Simulation summary

HSE predicts that Ga_Hg (site 1 of 2) in Cd3Hg2Zn2S7 (Cm) (sublattice concentration 1/6) has a computed widest gap in the density of states around E_F of 1.255 eV and a computed gap between the highest occupied and lowest unoccupied levels of 0.000 eV.
optB88-vdW predicts that Sn_As in Ba2ScAsO6 (Fm-3m) (sublattice concentration 1/4) has a computed widest gap in the density of states around E_F of 2.902 eV and a computed gap between the highest occupied and lowest unoccupied levels of 0.000 eV.
DSH gives Rb2LiAsO4 (Cmc21) a computed widest gap in the density of states around E_F of 8.369 eV and a computed gap between the highest occupied and lowest unoccupied levels of 8.369 eV.
PBE0 gives double perovskite Sr2InSbO6 a computed widest gap in the density of states around E_F of 4.286 eV and a computed gap between the highest occupied and lowest unoccupied levels of 4.286 eV. Experiment gives Sr2InSbO6 (P21/c) an optical gap of 4.0 eV (roughly, leaving aside a weak absorption at lower energies, at room temperature, by diffuse reflectance, on a powder).